crystal & space group & system & method & E$_{f}$ [eV atom⁻¹] & lab value \\
\hline
rhombohedral KNbO$_{2}$ & No. 166 & - & r²SCAN+rVV10 & -2.37 & - \\
cubic MgCoH$_{3}$ & No. 221 & - & DFT (r2SCAN) & -0.21 & - \\
orthorhombic KLiAlF$_{5}$ & No. 63 & - & DFT (PBE) & -3.21 & - \\
rhombohedral SnBi$_{2}$ & No. 166 & - & DFT (r2SCAN) & 0.04 & - \\
CoF4 & P-1 & - & r²SCAN+U & -1.63 & - \\
cubic RhBe$_{4}$Ge & No. 216 & - & DFT (r2SCAN) & -0.25 & - \\
cubic K$_{2}$NaAs & No. 216 & - & DFT (r2SCAN) & -0.46 & - \\
fergusonite yttrium orthotantalate & No. 15 & - & DFT (r2SCAN) & -3.56 & formation enthalpy = -2067 kJ/mol (powder, 298 K, oxide melt solution calorimetry) \\
tetragonal dibarium silicate & No. 121 & - & hybrid DFT (HSE06) & -2.97 & Ba2SiO4 (Pnma): formation enthalpy = -549.03 kcal/mol (298 K) \\
Ca2Pt2Cd & Immm & - & DFT (r2SCAN) & -0.90 & - \\
hexagonal BaAg$_{2}$ & No. 191 & - & DFT (r2SCAN) & -0.29 & - \\
tetragonal CaVHO$_{2}$ & No. 123 & - & hybrid DFT (HSE06) & -2.24 & - \\
hexagonal TaOsBe & No. 189 & - & DFT (r2SCAN) & -0.18 & - \\
monoclinic Cs$_{2}$CuMnCl$_{6}$ & No. 12 & - & r²SCAN+U+rVV10 & -1.69 & - \\
SrMn4O8 & I4/m & - & PBE+U & -2.02 & - \\
rhombohedral Li$_{3}$Ni$_{4}$F$_{18}$ & No. 146 & - & r²SCAN+U & -1.99 & - \\
Ra2AcSbO6 & I4/m & - & DFT (PBEsol) & -2.58 & - \\
PdGeSe & Pca21 & - & r²SCAN+rVV10 & -0.45 & - \\
rhombohedral CuCrF$_{6}$ & No. 155 & - & r²SCAN+U & -2.37 & - \\
Li2Ti6H7 & Fm-3m & - & DFT (r2SCAN) & -0.25 & - \\
cubic Cs$_{2}$HgZnF$_{6}$ & No. 225 & - & hybrid DFT (HSE06) & -2.36 & - \\
cubic PaPtGa & No. 216 & - & DFT (r2SCAN) & -0.81 & - \\
Mg4TeSe3 & P-6m2 & - & r²SCAN+rVV10 & -1.33 & - \\
orthorhombic VSO$_{3}$ & No. 62 & - & DFT (PBE) & -1.31 & - \\
tetragonal HgFeOF$_{2}$ & No. 98 & - & r²SCAN+U & -1.84 & - \\
hexagonal Tl$_{3}$Ta$_{3}$O$_{6}$(BO$_{3}$)$_{2}$ & No. 189 & - & DFT (r2SCAN) & -2.51 & - \\
tetragonal SrMgAsF & No. 129 & - & DFT (r2SCAN) & -2.30 & - \\
V5Ir2Si & Pmm2 & no spin & DFT (r2SCAN) & -0.57 & - \\
Na4AgBr5 & I4/mmm & - & r²SCAN+rVV10 & -1.53 & - \\
orthorhombic ferrosoferric oxide & No. 51 & - & r²SCAN+U & -1.61 & Fe3O4 (spinel, Fd-3m): formation enthalpy = -267 kcal/mol (298 K) \\
orthorhombic K$_{3}$O(NO$_{2}$) & No. 25 & - & r²SCAN+rVV10 & -1.08 & - \\
monoclinic KAg$_{3}$Se$_{2}$ & No. 12 & - & DFT (r2SCAN) & -0.50 & - \\